Computed values

At the PBE level, FeB-type TiSi (Pnma) shows an a-axis lattice constant of 6.538 Å, a b-axis length of 3.650 Å, a unit-cell parameter c of 5.011 Å, a ρ_calc of 4.219 g/cc, an average distance from each atom to its closest neighbor of 2.489 Å and a shortest interatomic distance d_min of 2.410 Å. Experiment gives it a = 6.55, b = 3.64, c = 4.99 Å (published cell of synthetic TiSi, on the paper's own axes) and a density of 4.24 g/cm³ (orthorhombic).